| Formula | Symmetry | System | Theory | Remark | Result | expt. |
|---|---|---|---|---|---|---|
| TiV3O8 | P1 | Al substituting for V (site 1 of 3), 1 in 9 | r2SCAN | - | net magnetic moment of the simulation cell (spin only) 7 μB; highest spin magnetic moment among all atomic sites 1.097 μB | - |
| LaRhPdGa2 | P4/nmm | (100) surface, 8.7 Å film | vdW-DF3-opt2 | - | DOS within ~0.2 eV of E_F 0.765 states/eV per atom | - |
| RbBrF2 | R-3m | (11-20) surface, 6.8 Å film | optB88-vdW | - | theoretical minimum direct band gap 2.929 eV | - |
| ScZrRuIr | F-43m, #216 | - | HSE06 | doubtful | average band velocity magnitude at E_F 4.203 10⁵ m/s | - |
| TiSnS2Se2 | P-3m1 | neutral S-on-Sn antisite, 54-atom cell, from the pure elements | rVV10 | - | defect formation energy 1.4 eV | - |
| NaLiNiO2 | P3m1, #156 | - | r2SCAN | - | lattice parameter along the a axis 3.267 angstrom; lattice parameter c 5.636 angstrom; density ρ 3.846 g cm⁻³; average nearest-neighbor distance ⟨d_NN⟩ 2.026 angstrom; mean nearest-neighbour (NN) distance of nickel for a coordination number of 4 1.964 angstrom | - |
| ScW | P4/nmm | (001) surface, 22.5 Å film | r2SCAN | - | vacuum work function 3.0 eV | - |
| FeGa | R-3m | - | SOGGA | doubtful: it includes the strain energy of another functional's geometry | enthalpy of formation -0.2 eV atom⁻¹ | - |
| Ti6MoCo5 | Immm, #71 | - | PBEsol | - | enthalpy of formation -0.4 eV atom⁻¹ | - |
| Sn3O4 | P21/c | Li substituting for Sn (6-fold site), 1 in 12 | HSE06 | - | theoretical largest energy gap near the Fermi level 1.333 eV; theoretical energy separation between the highest filled and lowest empty states 0.000 eV | Sn3O4 (P21/c): band gap 2.61 eV (nanostructure, diffuse reflectance) |
| NbW3Co4Ge4 | Pm, #6 | - | r2SCAN | - | cell volume per atom 13 Å³ per atom | - |
| w-InN | - | substitutional P impurity at the In site (P_In), 1 in every 24 substituted | PET-OMat-S+D3(BJ) (machine-learned potential) | - | ΔE_sub -0.5 eV | - |
| Nb6VAl | Pm-3, #200 | - | r2SCAN | - | DOS within ~0.4 eV of E_F 1.020 states/eV per atom | - |
| C15 NbCr2 | Fd-3m | Ir substituting for Nb, 1 in 8 | r2SCAN | - | lattice parameter along the a axis 6.877 angstrom; ⟨d_NN⟩ (dopant site, 16-fold coordination) 2.860 angstrom; relative change in mean atomic volume -1.574 % | - |
| Co3NiCu3(010) | Imm2, #44 | 8.7 Å slab | BEEF-vdW | doubtful: it includes the strain energy of another functional's geometry | surface energy per unit area 1.9 J/m² | - |
| TaSnS2Se2 | P-3m1 | neutral Se vacancy, 24-atom cell | r2SCAN+D3(BJ) | - | DOS within ~0.4 eV of E_F 0.227 states/eV per atom | - |
| Zr2Co3Si4(110) | Cmce, #64 | 4.8 Å slab | r2SCAN+rVV10 | - | DOS within ~0.2 eV of E_F 0.710 states/eV per atom | - |
| Sr2Pt3GaSi4 | C222, #21 | substitutional Al impurity at the Si site (Al_Si) (site 1 of 3), 1 in every 12 substituted | r2SCAN | - | DOS within ~0.4 eV of E_F 0.360 states/eV per atom | - |
| Al5P3AsSb(11-20) | R3m, #160 | 8.0 Å slab | mTASK | - | E_vac − E_VBM 5.4 eV | - |
| AuIn(10-10) | P63/mmc, #194 | 14.9 Å slab | optB86b-vdW | doubtful: it includes the strain energy of another functional's geometry | surface energy per unit area 0.8 J/m² | - |
| NiAs-type PtSn | - | substitutional Ti impurity at the Pt site (Ti_Pt), 1 in every 16 substituted | r2SCAN-L | - | DOS within ~0.4 eV of E_F 0.420 states/eV per atom | - |
| Cu2CdGeS3Te | Cm, #8 | substitutional Pd impurity at the Cu site (Pd_Cu), 1 in every 8 substituted | PBEsol | - | ΔE_sub 0.5 eV | - |
| stannite Cu2HgSiTe4(100) | - | 6.1 Å slab | r2SCAN | - | theoretical bandgap energy 0.8 eV | - |
| FrAt(110) | Pm-3m, #221 | 13.2 Å slab | r2SCAN | - | E_vac − E_VBM 4.9 eV | - |
| Mg2PdGa8 | P4/mmm, #123 | - | HSE06 | - | DOS within ~0.4 eV of E_F 0.306 states/eV per atom | - |
| Mg6Sb2N | Fm-3m, #225 | - | LDA | - | enthalpy of formation -0.5 eV atom⁻¹ | - |
| ZrGeO4 | P4/nbm, #125 | - | HISS | - | cell volume per atom 10 Å³ per atom | ZrGeO4 (I41/a): volume 10.41 Å³/atom (diffraction) |
| Ir4InSe8 | I-4m2, #119 | neutral In self-interstitial (In_i), pure-element reservoirs, 26-atom supercell | r2SCAN | - | defect formation energy -0.6 eV | - |
| In5GaP4Sb2 | Cm, #8 | substitutional Al impurity at the In site (Al_In) (site 2 of 5), 1 in every 15 substituted | r2SCAN | - | lattice parameter along the a axis 15.85 angstrom; b-axis lattice constant 4.235 angstrom; lattice parameter c 10.16 angstrom; ⟨d_NN⟩ (dopant site, 4-fold coordination) 2.557 angstrom; relative change in mean atomic volume -1.132 % | - |
| GeSi9C2 | Pmm2, #25 | neutral Si vacancy (V_Si) (site 9 of 9), 48-atom supercell | OFR2 | - | DOS within ~0.4 eV of E_F 0.097 states/eV per atom | - |
| Ag2GeSTe2(010) | Cmc21, #36 | 10.9 Å slab | r2SCAN | - | surface energy per unit area 0.2 J/m² | - |
| SbNbO4 | C2/c, #15 | - | HSE06 | - | cell volume per atom 13 Å³ per atom | SbNbO4 (Pna21): volume 13.47 Å³/atom (diffraction) |